DFT results

Task: estimate the r2SCAN result for InGa2ScN4 in P3m1 (+1% uniaxial strain along [0001]).
Answer: computed minimum vertical band gap 1.479 eV

Q: What does HSE06 give for TiSn<sub>3</sub>S<sub>3</sub>Se<sub>5</sub> in #6 (remark: doubtful: the gap is so narrow that the bands may be crossed or inverted)?
A: The computed minimum vertical band gap is 0.656 eV.

Task: estimate the GW (G0W0@PBEsol) result for HfTi<sub>3</sub>O<sub>8</sub> in #21.
Answer: computed minimum vertical band gap 3.829 eV

Task: estimate the revPBE result for a nanosheet of Ga<sub>2</sub>SeS (+2% in-plane biaxial strain).
Answer: computed minimum vertical band gap 2.013 eV

Q: What does PBEsol give for BaSrTi2O6 in Pm (+1.6% biaxial strain in the (100) plane, other dimensions held)?
A: The computed minimum vertical band gap is 2.439 eV.
Experiment gives BaSrTi2O6 (alloy, Pm-3m) a smallest direct gap of 3.96 eV (film, optical transmittance).

Task: estimate the PBE result for CaZnO<sub>2</sub> in #115.
Answer: computed minimum vertical band gap 1.952 eV

Q: What does HSE06@PBE give for CdZnS<sub>2</sub> in #115 (+0.75% (001) biaxial strain)?
A: The computed minimum vertical band gap is 2.517 eV.

Q: What does HSE06@PBE give for AgZn<sub>3</sub>SbO<sub>6</sub> in #167?
A: The computed minimum vertical band gap is 1.871 eV.